DFT results

compound; space group; case; method; remark; result; observed
NbTaY₂O₈; C2, #5; -; HSE06@PBE; -; calculated band gap 5.6 eV; -
MoSSe; P-3m1; -4.5% biaxial strain in the (0001) plane, other dimensions held; PBE+D3(BJ); without LO-TO splitting; highest zone-center phonon 459 cm⁻¹; MoSSe (P3m1): highest zone-centre phonon = 442 cm⁻¹ (film, 1 layer, 10 K, Raman)
CoRh; R3̄m, #166; -; PBEsol; -; magnetic moment 0.0 μB per atom; -
CuPtGe₂; Pnnm, #58; -; PW91; -; density of states within about 0.2 eV of the Fermi level 0.345 states/eV per atom; -
TaAlO₄; C2/m, #12; (001) in-plane biaxial strain of -0.75%; PBE; -; volume 12 Å³ per atom; unstrained TaAlO4 (C2/m): volume = 11.73 Å³/atom (diffraction)
Zn₂RhLi; Fm3̄m, #225; -; r²SCAN; -; "density 7.556 g/cm³; mean distance to the nearest neighbour 2.580 Å; lattice constant a 5.958 Å; mean distance from the Zn site to its 8 nearest neighbours 2.580 Å"; -
Ag2TaNbO6; R3; -; PBEsol; -; hole mass (harmonic mean over directions) 1.627 m_e; -
MnCuP; P4/nmm, #129; -1.2% axial strain in the [100] direction; WC; -; "density of states within about 0.2 eV of the Fermi level 0.277 states/eV per atom; largest spin moment on one atom 2.985 μB"; -
ScMgGe; P63/mmc; -; PET-OMAD-S (machine-learned potential); -; volume 19 Å³ per atom; -
3R-MoSe₂; -; (0001) in-plane biaxial strain of -1.5%; rev-vdW-DF2; -; calculated smallest direct gap 1.592 eV; unstrained MoSe2 (2H, P63/mmc): smallest direct gap = 1.69 eV (single crystal, 77 K, A exciton series limit, E perpendicular to c, exciton absorption series)
SnFeLa₂S₆; Fm3̄m, #225; -; MACE-MPA-0 (machine-learned potential); -; volume 22 Å³ per atom; -
Mn₂P₂S₃Se₃; R3, #146; (0001) in-plane biaxial strain of +1%; rev-vdW-DF2; -; "largest spin moment on one atom 4.158 μB; energy relative to the unstrained cell 1.512 meV/atom; mean in-plane stress, positive in tension 1.191 GPa"; unstrained MnPS1.5Se1.5 (alloy, layered rhombohedral, MnPSe3 type, R-3): ordered moment = 4.37 μB (for Mn, 15 K, neutron magnetic PDF)
SnTlKF₆; P3m1, #156; -; AM05; -; electron effective mass 1.27 electron masses; -
KLa2VO6; C2/m; -; PBE+U; -; calculated gap between filled and empty bands at the mesh's k-points, which can be wider than the band gap (0 if under 0.1 eV) 2.58 eV; -
GeWO₅; Amm2, #38; -; PET-OMat-S (machine-learned potential); -; volume 13 Å³ per atom; -
MoGaAs; I4mm; -1.6% biaxial strain in the (110) plane; r²SCAN; -; "density of states within about 0.2 eV of the Fermi level 0.150 states/eV per atom; mean Fermi velocity 3.665 10⁵ m/s"; -
FeCo2; P-6m2; at 4 GPa; SevenNet-0 (machine-learned potential); -; volume 11 Å³ per atom; -
HfSnSe4; -; sheet, on the lattice of TiSnSe4; PBE; -; work function 5.5 eV; -
ZnCu₂Ni; P4/mmm, #123; -; AM05; -; volume 11 Å³ per atom; volume = 12.01 Å³/atom (diffraction)
AgMnP; P6̄2m, #189; -; RPBE; not the ground state; magnetic moment 1.5 μB per atom; -
ordered Hf₀.₅Zr₀.₅O₂; P2₁/m, #11; (001) in-plane biaxial strain of +1.6%; PET-OMat-S+D3(BJ) (machine-learned potential); -; "energy relative to the unstrained cell 4.826 meV/atom; mean in-plane stress, positive in tension 4.144 GPa"; -
ordered Ge₀.₂₅Si₀.₇₅O₂; Pmmm, #47; -; PBEsol; -; volume 8 Å³ per atom; -
ordered GaP₀.₇₅Sb₀.₂₅; Amm2, #38; -; HSE06; -; calculated band gap 0.9 eV; -
ordered Sn₀.₂Si₀.₈C; P3m1, #156; -2% axial strain in the [0001] direction; PBEsol; -; "lattice constant a 3.183 Å; lattice constant c 12.81 Å; density 4.302 g/cm³; mean distance to the nearest neighbour 1.884 Å; shortest distance from C to its first shell of neighbours 1.825 Å; longest distance from C to its first shell of neighbours 2.039 Å"; -
Ba2LaTaO6; R-3; -; HSE06@PBE; -; calculated smallest direct gap 5.551 eV; -
CoReP; Pnma, #62; +1.12% shear deformation between [010] and [100]; PBE; -; "mean distance to the nearest neighbour 2.221 Å; shortest distance from P to its first shell of neighbours 2.164 Å; longest distance from P to its first shell of neighbours 2.672 Å"; -
MoW₃GeSi₇; Cm, #8; -; PET-MAD-S 1.6 (machine-learned potential); -; volume 14 Å³ per atom; -
GaIn₃Se₃S; P3m1, #156; (0001) in-plane biaxial strain of -1%; PBE+D3(BJ); -; volume 27 Å³ per atom; -
zinc-blende AlAs; F4̄3m, #216; +1.5% (001) biaxial strain, out-of-plane dimension fixed; PBE; -; static dielectric constant 12; unstrained AlAs (zincblende, F-43m): static permittivity = 10.1 (300 K)
BHfN₂Cl; I4̄m2, #119; -; PBEsol; doubtful; electron effective mass 1.22 electron masses; -
Sn2GeSi2; R3m; -; SevenNet-0 (machine-learned potential); -; formation energy 0.1 eV per atom; -
Ba2ZrPbO6; P4/mmm; -; PBE; -; volume 16 Å³ per atom; -